Computed values

r2SCAN meta-GGA predicts that a film with its surfaces parallel to the (11-20) planes of Ga2AlAs3 (roughly 8 Å in thickness, a {110} face of the cubic parent, outermost arsenic substituted with antimony) has an EA of 4.01 eV.
GGA-PBE gives the neutral N self-interstitial in ordered In0.5Ga0.375Al0.125N (space group P-4, #81) (32 atoms/cell) a cell spin magnetic moment of 1.062 μB and a highest spin moment of any atom of 0.447 μB.
In experiments on In0.5Ga0.5N (alloy, wurtzite, P63mc), the band gap is 1.75 eV (film, 295 K, optical absorption). DFT-LDA gives a Si-for-Ga substitution in ordered In0.5Ga0.5N (space group P3m1, #156) (1/9 substitution) a calculated width of the largest electronic gap close to E_F of 0.271 eV and a calculated ε(lowest unoccupied) − ε(highest occupied) of 0.000 eV.
PET-MAD-S 1.6 (machine-learned potential) predicts that a neutral vacant Se site (site 3 of 3) in copper germanium selenide (space group Cc, #9) (relative to the pure elements, supercell of 36 atoms) has a ΔE_f of 1.70 eV.
GGA-PBE predicts that a sheet of MoPBr (space group R3m) (2 layers) (remark: doubtful) has a work function of 3.41 eV.
CHGNet 0.3.0 (machine-learned potential) predicts that the (10-10) surface of MgZnSe2 (space group P63mc) (3.6 Å film) has a surface formation energy of 0.25 J/m2.
SCAN predicts that ordered HgTe0.75S0.25 (space group P-43m, #215) (remark: doubtful: it includes the strain energy of another functional's geometry) has a ΔH_f of -0.15 eV/atom.
GGA-PBEsol predicts that MgSc2Al (space group Fm-3m, #225) has a lattice parameter a of 6.868 angstrom, a calculated density of 2.895 g/cm³, a nearest-neighbor distance averaged over all atoms of 2.974 angstrom and a minimum nearest-neighbour distance of 2.974 angstrom.